DFT results

compound; space group; system; method; remark; highest zone-center phonon [cm⁻¹]; observed
indium sulfide InS; C2/m; +0.5% isotropic strain within the (001) plane; PBE+D3(BJ); without LO-TO splitting; 288; unstrained InS (Pnnm): highest zone-centre phonon 317.6 cm⁻¹ (single crystal, 300 K, Raman scattering)